crystal; space group; case; measured; theory; volume per atom [Å^3/atom]
Cu2O3Ru; C2/m; -; -; r2SCAN; 11
CuNi2Si4; R-3m; -; -; r2SCAN; 13
rutile-type iridium(IV) oxide; -; -; volume = 10.68 Å³/atom (diffraction); r²SCAN+rVV10; 11
SbSe4Y; Pmn2_1; -; -; HSE06+D3; 25
V2OSe2; I4/mmm; -; -; r2SCAN; 19
CaMnTiN3; Cmcm; -; -; r2SCAN; 12
AsFe2N; P4/mmm; -; -; r2SCAN; 13
Ca2GaN3Sn; Pnma; -; -; HSE06; 15
O5TiZn4; Pmn2_1; -; -; r²SCAN+U; 12
AlCo2LaO5; P1; -; -; r²SCAN+U; 11
Cu4ZnS3; C2; -; -; r2SCAN; 16
Au2CoMo2Te5; P2_1/m; -; -; r²SCAN+rVV10; 23
BaZnSnSe4; P4/nbm; -; -; r2SCAN; 30
Ni3O5Sn; P-1; -; -; r²SCAN+U+rVV10; 10
Mn2Ti4Y; I4/mmm; -; -; r2SCAN; 19
SrLa2ZnO5; I4/mcm; -; -; r2SCAN; 15
F15Fe2Mn2Os; R-3c; -; -; r²SCAN+U; 13
Al2CaH12K4; R-3m; -; -; r2SCAN; 14
AgMnSbO4F2; P-1; -; -; r²SCAN+U+rVV10; 14
MoN5NbZr; P-1; spin polarization neglected; -; r2SCAN; 13
Ta6IrAu; Pm-3; -; -; r2SCAN; 17
Bi2CdInRb; P2/m; -; -; r²SCAN+rVV10; 36
Co3NiS4; R3m; -; -; r²SCAN+rVV10; 15
KO6RuSrTi; F-43m; -; -; r2SCAN; 12